1. CoIrAgCu (P3m1): PBE (remark: doubtful) Drude plasma frequency for light polarized along c 4.611 eV
2. PtCo2Ni (P4/mmm), at the lattice parameters of FeCo2Ni: PBE Drude plasma frequency for light polarized along c 7.008 eV, ρ_0λ averaged over transport directions 5.851 10⁻¹⁶ Ω m², bulk resistivity × MFP, basal plane 6.053 10⁻¹⁶ Ω m², (ρλ)_c 5.486 10⁻¹⁶ Ω m²
3. MnFe (P4/mmm), at the lattice parameters of MnGa: PBE Drude plasma frequency for light polarized along c 5.192 eV, ρ_0λ averaged over transport directions 6.739 10⁻¹⁶ Ω m², bulk resistivity × MFP, basal plane 6.091 10⁻¹⁶ Ω m²
4. TiAgCoAl (P4mm): PBE Drude plasma frequency for light polarized along c 3.326 eV, ρ_0λ averaged over transport directions 11.28 10⁻¹⁶ Ω m², bulk resistivity × MFP, basal plane 9.265 10⁻¹⁶ Ω m², (ρλ)_c 19.92 10⁻¹⁶ Ω m²
5. 2H-tantalum disulfide: PBE+D3(BJ) (remark: doubtful) Drude plasma frequency for light polarized along c 1.470 eV, (ρλ)_c 71.74 10⁻¹⁶ Ω m²; vs lab value: plasma energy = 2.98 eV (roughly, in the basal plane, from the integrated optical conductivity, on a single crystal)
6. NiFe2Co (P-6m2): PBE Drude plasma frequency for light polarized along c 5.044 eV, ρ_0λ averaged over transport directions 7.064 10⁻¹⁶ Ω m², bulk resistivity × MFP, basal plane 6.470 10⁻¹⁶ Ω m², (ρλ)_c 8.651 10⁻¹⁶ Ω m²
7. PtNi2 (I4/mmm), at the lattice parameters of PtCu2: PBE Drude plasma frequency for light polarized along c 5.899 eV, ρ_0λ averaged over transport directions 5.758 10⁻¹⁶ Ω m², bulk resistivity × MFP, basal plane 5.311 10⁻¹⁶ Ω m², (ρλ)_c 6.924 10⁻¹⁶ Ω m²
8. AgMo3 (P4/mmm): PBEsol (remark: doubtful) Drude plasma frequency for light polarized along c 3.533 eV
9. B2CoNi (P4/mmm): PBE Drude plasma frequency for light polarized along c 5.431 eV, ρ_0λ averaged over transport directions 7.528 10⁻¹⁶ Ω m², bulk resistivity × MFP, basal plane 6.761 10⁻¹⁶ Ω m², (ρλ)_c 9.740 10⁻¹⁶ Ω m²
10. CoCuAl (P3m1): PBE Drude plasma frequency for light polarized along c 5.570 eV, ρ_0λ averaged over transport directions 10.97 10⁻¹⁶ Ω m², bulk resistivity × MFP, basal plane 11.19 10⁻¹⁶ Ω m², (ρλ)_c 10.56 10⁻¹⁶ Ω m²
11. FeCo (R-3m): PBEsol Drude plasma frequency for light polarized along c 5.719 eV, ρ_0λ averaged over transport directions 5.526 10⁻¹⁶ Ω m², bulk resistivity × MFP, basal plane 5.097 10⁻¹⁶ Ω m², (ρλ)_c 6.645 10⁻¹⁶ Ω m²
12. MnRu3 (P4/mmm), on the lattice of MnFe3: PBEsol Drude plasma frequency for light polarized along c 7.325 eV, ρ_0λ averaged over transport directions 4.330 10⁻¹⁶ Ω m², bulk resistivity × MFP, basal plane 3.915 10⁻¹⁶ Ω m², (ρλ)_c 5.494 10⁻¹⁶ Ω m²
13. Co2CuAl (P3m1): PBE Drude plasma frequency for light polarized along c 5.089 eV, ρ_0λ averaged over transport directions 9.461 10⁻¹⁶ Ω m², bulk resistivity × MFP, basal plane 8.964 10⁻¹⁶ Ω m², (ρλ)_c 10.64 10⁻¹⁶ Ω m²
14. TiCoNiAl (P4mm): PBE Drude plasma frequency for light polarized along c 3.706 eV, ρ_0λ averaged over transport directions 11.35 10⁻¹⁶ Ω m², bulk resistivity × MFP, basal plane 11.59 10⁻¹⁶ Ω m², (ρλ)_c 10.91 10⁻¹⁶ Ω m²
15. CoPd (P-6m2), on the lattice of CoFe: PBE Drude plasma frequency for light polarized along c 6.372 eV, ρ_0λ averaged over transport directions 6.061 10⁻¹⁶ Ω m², bulk resistivity × MFP, basal plane 5.677 10⁻¹⁶ Ω m², (ρλ)_c 7.008 10⁻¹⁶ Ω m²
16. manganese aluminum (MnAl) (P4/mmm): PBEsol Drude plasma frequency for light polarized along c 6.587 eV, ρ_0λ averaged over transport directions 9.743 10⁻¹⁶ Ω m², bulk resistivity × MFP, basal plane 11.67 10⁻¹⁶ Ω m², (ρλ)_c 7.324 10⁻¹⁶ Ω m²